Computed values

CuCaP in P63/mmc, -1.5% (0001) biaxial strain; r2SCAN; lattice constant a: 3.954 Å; lattice constant c: 7.990 Å; density: 4.133 g/cm³; mean distance to the nearest neighbour: 2.533 Å; shortest distance from Cu to its first shell of neighbours: 2.283 Å; longest distance from Cu to its first shell of neighbours: 2.283 Å; vs measured: unstrained CuCaP (P63/mmc): a = 4.055 Å (X-ray diffraction)
Al2Sc2YN5 in R3m; PBEsol; energy of formation: -1.62 eV/atom
MoZrO5 in Pm, -1% (010) biaxial strain; PBEsol; volume: 13.3 Å³/atom
PtMn3 in P-4m2, -2.25% (001) biaxial strain; PBEsol; strain normal to the (001) plane: 1.860 %
MnB4 in Immm, ferromagnetic (110) planes stacked antiferromagnetically; PBE (remark: doubtful: it includes the strain energy of another functional's geometry); energy relative to the ferromagnetic start: 72.19 meV per Mn atom
Zn6CdMgO8 in Cm, +1% biaxial (001) strain at constant perpendicular cell length; PBEsol; mean distance to the nearest neighbour: 1.989 Å; shortest distance from Cd to its first shell of neighbours: 2.153 Å; longest distance from Cd to its first shell of neighbours: 2.181 Å
Fe3SnGe2 in P-6m2, ferromagnetically ordered; LDA (remark: doubtful: it includes the strain energy of another functional's geometry); energy of formation: -0.03 eV/atom
GeHfO4 in F-43m; HSE03; calculated smallest direct gap: 5.919 eV